Task: estimate the OFR2 result for monoclinic Sn$_{7}$Si$_{2}$C$_{3}$ (space group #8) (remark: doubtful: it includes the strain energy of another functional's geometry).
Answer: E$_{form}$ 0.58 eV atom⁻¹

Q: What does PET-OMat-S (machine-learned potential) give for tetragonal LaCr$_{2}$SiGeC (space group #99)?
A: The E$_{form}$ is -0.42 eV atom⁻¹.

Task: estimate the LDA result for rhombohedral BaSrF$_{2}$ (space group #166).
Answer: E$_{form}$ -3.27 eV atom⁻¹

Q: What does MACE-MPA-0 (machine-learned potential) give for hexagonal MgPtO$_{3}$ (space group #182)?
A: The E$_{form}$ is -1.38 eV atom⁻¹.

Task: estimate the r2SCAN result for LaScCu2O4 (space group P-3m1).
Answer: E$_{form}$ -2.44 eV atom⁻¹

Task: estimate the PET-OMat-S (machine-learned potential) result for U3Si (space group I4/mmm) (started as C2/m).
Answer: E$_{form}$ -0.26 eV atom⁻¹
When U3Si (I4/mcm) is measured, the formation enthalpy is -100 kJ/mol (fluorine bomb calorimetry).

Q: What does HSE06+D3(BJ) give for orthorhombic Zr$_{2}$I$_{5}$F (space group #38)?
A: The E$_{form}$ is -1.71 eV atom⁻¹.

Q: What does PET-OMat-S (machine-learned potential) give for Ru2Co3Ga (space group Cmmm)?
A: The E$_{form}$ is 0.08 eV atom⁻¹.